Q: What does PBEsol give for Ca2ZnNSb in P21/m (biaxially strained by +1% in the (100) plane)?
A: The calculated lowest direct bandgap is 0.728 eV.

Task: estimate the r2SCANh result for MgB4 in Pnma (+2.4% biaxial strain in the (001) plane).
Answer: calculated lowest direct bandgap 1.034 eV

Task: estimate the PBEsol+SOC result for tetragonal lanthanum oxide fluoride in P4/nmm.
Answer: calculated lowest direct bandgap 4.724 eV

Task: estimate the RS-DDH result for LiO2Br in P42/ncm (lattice fixed to that of LiO2Cl).
Answer: calculated lowest direct bandgap 3.623 eV

Task: estimate the HSE06 result for SrCaZnS3 in Cmcm.
Answer: calculated lowest direct bandgap 3.619 eV

Task: estimate the PBEsol result for Cd3Zn5S6Te2 in P3m1 (biaxially strained by +1.6% in the (0001) plane).
Answer: calculated lowest direct bandgap 0.311 eV

Q: What does PBE0-1/3 give for fcc Ar in Fm-3m?
A: The calculated lowest direct bandgap is 11.75 eV.
Experiment gives it an optical gap of 12.06 eV (n=1 exciton in vacuum-ultraviolet absorption).

Task: estimate the HSE06 result for chalcopyrite zinc silicon diphosphide in I-42d (biaxially strained by -1.6% in the (110) plane).
Answer: calculated lowest direct bandgap 1.803 eV, hole eff. mass (directional harmonic avg.) 0.296 m0, E_strain 6.160 meV per atom and mean biaxial stress (tension positive) -3.278 GPa
In the lab, unstrained ZnSiP2 (I-42d) shows a smallest direct gap of 2.96 eV (298 K) and a hole mass of 0.4 m_e.

Q: What does PBEsol give for BeOsSi in I4mm?
A: The calculated lowest direct bandgap is 1.477 eV.

Q: What does HSE06 give for Ge3Cl2Br4 in P-3m1?
A: The calculated lowest direct bandgap is 3.121 eV and the median optical transition energy is 6.051 eV.

Q: What does PBEsol+SOC give for PbSnMgSe3 in I4mm?
A: The calculated lowest direct bandgap is 0.237 eV.

Q: What does PBE0 give for Ca4Mg2As2BiSb in Cm (uniaxial strain ε = +0.5% along [001])?
A: The calculated lowest direct bandgap is 2.273 eV.

Task: estimate the HSE06 result for Mg2ZrPbO6 in R3.
Answer: calculated lowest direct bandgap 4.138 eV and hole eff. mass (directional harmonic avg.) 2.100 m0

Task: estimate the HSE06 result for KLi2LaCl6 in R3.
Answer: calculated lowest direct bandgap 6.715 eV

Task: estimate the r2SCAN+D3(BJ) result for C2H8IN in C2/m (at a pressure of 4.5 GPa).
Answer: calculated lowest direct bandgap 5.264 eV

Q: What does r2SCAN0 give for Ti2Pd2InSb in Ama2 (at a pressure of 2.5 GPa)?
A: The calculated lowest direct bandgap is 1.500 eV.

Q: What does HSE06 give for Sc2GaAlN4 in I-4 (uniaxial strain ε = -1.5% along [110])?
A: The calculated lowest direct bandgap is 4.100 eV.

Q: What does r2SCAN+D3(BJ) give for C10H20N6NiO8S2 in P-1 (at a pressure of 1 GPa)?
A: The calculated lowest direct bandgap is 1.884 eV.

Q: What does B1WC give for SnPSe in Pnna?
A: The calculated lowest direct bandgap is 2.260 eV.

Task: estimate the HSE06 result for ordered PbS0.75Se0.25 in Amm2.
Answer: calculated lowest direct bandgap 1.586 eV

Q: What does PBE0 give for Sr6Ca6SnSi5 in P-6 (-0.75% biaxial strain in the (0001) plane)?
A: The calculated lowest direct bandgap is 1.054 eV.

Q: What does mBJ give for SnGe3Se2Te2 in R3m?
A: The calculated lowest direct bandgap is 0.665 eV.

Q: What does RS-DDH give for Sr3Sc2O6 in I4/mmm?
A: The calculated lowest direct bandgap is 4.749 eV.

Task: estimate the WC result for ordered Zr0.75Ti0.25O2 in I-42m (biaxially strained by +1.6% in the (001) plane).
Answer: calculated lowest direct bandgap 3.392 eV